phonons at Γ and the response to a field (r2SCAN) predicts that ordered Mg$_{0.25}$Hg$_{0.75}$As$_{4}$ (space group No. 1) (temperature: 600, bands: hse06, carriers: electrons, doping: 19) has a static dielectric constant ε$_{s}$ (AMSET input) of 19.3 and an effective polar phonon energy of 9 meV. r2SCAN predicts that BaW6Br3Cl11 (space group P21) has a volume of 31.1 Å³/atom. r2SCAN+U gives the copper palladium oxide CuPd$_{3}$O$_{4}$ (space group No. 65) a crystal density of 7.68 g/cm³, an energy above the lowest-energy combination of other phases of 5 meV/atom and a DOS at E$_{F}$ of 0.11 per eV per atom. r2SCAN+rVV10 gives K$_{2}$PrSbS$_{4}$ (space group No. 8) an E$_{form}$ of -1.46 eV/atom. Meep, on r2SCAN with the gap of HSE06 gives SiTeS (space group P3221) an ER of the wire-grid polarizer (WGP) at 193 nm of 36.9 dB and an optical transmission through the wire-grid polarizer (WGP) at 193 nm of 28 %. r2SCAN+rVV10 gives Cs3AlBi2 (space group C2/m) a volume of 47.3 Å³/atom. r2SCAN's bands fitted to HSE06's (with spin-orbit coupling) gives Cu3TaTe4 (space group P-42m) (temperature: 600, bands: hse06, carriers: holes, doping: 19) an E$_{CBM}$ − E$_{VBM}$ of the bands used (HSE06+SOC) of 0.96 eV. phonons alone in r2SCAN, at 300 K predicts that Zr2B2C (space group P63/mmc) has an electron MFP at 300 K from r²SCAN of 30.7 nm. r2SCAN predicts that the (0 0 1) facet of lithium lutetium oxide LiLuO$_{2}$ (space group No. 141) has an ionization potential (IP) of 4.15 eV. r2SCAN predicts that vanadium antimonate (space group No. 15) has an E$_{form}$ of -2.01 eV/atom. r2SCAN predicts that the cesium sodium iron fluoride Cs$_{2}$NaFeF$_{6}$ (space group No. 225) has a fraction of the positive contribution to thermal expansion canceled by modes with negative Grüneisen parameters at 300 K (r2SCAN) of 0.00 %. r2SCAN gives the (100) surface of GeSiB2As4O13 (space group P1) a surface formation energy of 0.45 J m⁻². r2SCAN+DMFT at 600 K with no U on the anions gives ordered Hf$_{1.5}$Ti$_{2.5}$N$_{5}$ (space group No. 12) (double counting: following, bands: r2scan, kelvin: 600, wavelength: 5000) an E$_{g}$ from paramagnetic DMFT optics of 0.0 eV, a DMFT reflectance at 5000 nm of 83 %, an α$_{DMFT}$(λ = 5000 nm) of 25.8 per μm, an optical spectral weight ratio SW_DMFT/SW_band (0.5 eV cutoff) of 96 %, a solar-weighted absorptance of a smooth, flat surface from dynamical mean-field theory of 67 % and a DMFT luminous transmittance of a 10 nm thick metallic film of 64 %. r2SCAN predicts that the yttrium indium oxide Y$_{3}$InO (space group No. 221) has a magnetic moment per atom of 0.00 Bohr magnetons per atom. HSE06 with spin-orbit coupling where it matters, averaged at 300 K, over all directions predicts that LiSbO$_{2}$ (space group No. 15) has an avg. m$_{h}$* at the HSE06 level of 2.39 m_e. HSE06 gives LaNbO4 (space group P21/c) a theoretical E$_{gap}$ of 4.79 eV. As measured, LaNbO4 (monoclinic fergusonite, C2/c) has a band gap of 4.35 eV (powder, UV-vis diffuse reflectance). r2SCAN+rVV10 predicts that the (211) surface of Sr8As5Br (space group I-4) (remark: may be polar) has a surface formation energy of 0.80 J m⁻². Boltzmann equation in the hybrid HSE06 gives PtTiO4 (space group Cmmm) (temperature: 300) an orientationally averaged κ$_{ph}$ at T = 300 K from the BTE with HSE06 force constants of 22.67 W m⁻¹ K⁻¹, a lattice thermal conductivity along the least conductive direction at 300 K (BTE, HSE06) of 12.26 W m⁻¹ K⁻¹, a lattice thermal conductivity anisotropy ratio κ$_{max}$/κ$_{min}$ at 300 K (BTE, HSE06) of 3.42, an average phonon linewidth as a percentage of frequency at 300 K from a BTE calculation at the HSE06 level of 3.18 % and a fractional contribution of the wave-like channel to κ$_{ph}$ at T = 300 K (BTE, HSE06 force constants) of 2.04 %. r2SCAN gives Tl2Ti2O7 (space group P212121) a volume of 11.9 Å³/atom. r2SCAN predicts that oP10-chromium tetraboride has a spectral width of the hyperbolic region of 0.00 eV, a C* (CIE L*C*h) of 6, a perceptual lightness L* of 72, an a* (+ red, − green) of 3, a b* component in CIE L*a*b* color space of -5 and a lowest principal plasma energy of 1.28 eV. r2SCAN gives the strontium lanthanum cobalt hydride Sr$_{3}$LaCo$_{2}$H$_{12}$ (space group No. 224) a magnetic moment per atom of 0.00 Bohr magnetons per atom. r2SCAN gives disilicon dinitride oxide (space group No. 44) a magnetic moment per atom of 0.00 Bohr magnetons per atom. r2SCAN gives the (10-17) surface of Ba4SrO4 (space group R-3m) a surface formation energy of 0.33 J m⁻². anisotropic Eliashberg theory in r2SCAN gives the scandium aluminum boride Sc$_{3}$AlB (space group No. 221) (spin-orbit: if heavy) a superconducting transition temperature from anisotropic Eliashberg theory in r2SCAN, including any correction for spin-orbit coupling of 8.4 K.